Simulation summary

1. UCuBi2 (P4/nmm), (100) surface, 6.8 Å film: HISS (remark: not the ground state) vacuum work function 4.13 eV
2. Pt12AgZn3 (P4/mmm, #123): TM DOS near EF (about ±0.4 eV) 0.779 states/eV per atom
3. ZnHgBa4Cu2O8 (I4/mmm, #139): MACE-MPA-0 (machine-learned potential) bulk modulus B0 62 GPa
4. FeIr4Co3 (I4/mmm), neutral Ir-on-Co antisite (next to 4 Fe and 8 Ir), 32-atom cell, from the pure elements: DFT-HSE06 (remark: doubtful: it includes the strain energy of another functional's geometry) E_form 0.09 eV
5. Sc3RuCoAl2Ga2 (Pm, #6): DFT-r2SCAN formation energy per atom -0.62 eV atom⁻¹
6. Fe4RhPt (F-43m), neutral O interstitial, 24-atom cell: DFT-HSE06 DOS near EF (about ±0.4 eV) 0.348 states/eV per atom, spin polarisation near the Fermi level -41.79 %, total magnetization of the cell 52.27 Bohr magnetons, max. atomic spin moment ms 3.212 Bohr magnetons
7. CdAl4Sb3AsSe (Pm, #6): DFT-HSE06 hole effective mass mh* harmonically averaged over directions 0.257 m_e, 50th-percentile optical transition energy 4.481 eV
8. molybdenum disilicide, thin (101)-oriented layer, ~12 Å thick, outermost Si replaced by Ge: DFT-PBEsol vacuum work function 4.90 eV
9. Pd3AgZn (C2/m), (001) surface, 7.0 Å film: DFT-r2SCAN mean nearest-neighbour (NN) spacing 2.607 angstrom, slab thickness between the outermost nuclei 6.261 angstrom, closest atom–atom distance 2.549 angstrom
10. Rb4KF5 (Immm, #71), neutral potassium self-interstitial, 30 atoms/cell: DFT-HSE06 theoretical widest band gap in the vicinity of the Fermi level 7.420 eV, theoretical energy separation between the highest filled and lowest empty states 0.000 eV
11. CaAg5In (I-4m2, #119): DFT (LDA) DOS near EF (about ±0.4 eV) 0.379 states/eV per atom
12. ringwoodite (magnesium orthosilicate): DFT-r2SCAN formation energy per atom -3.08 eV atom⁻¹; vs observed: formation enthalpy = -2130 kJ/mol (298.15 K)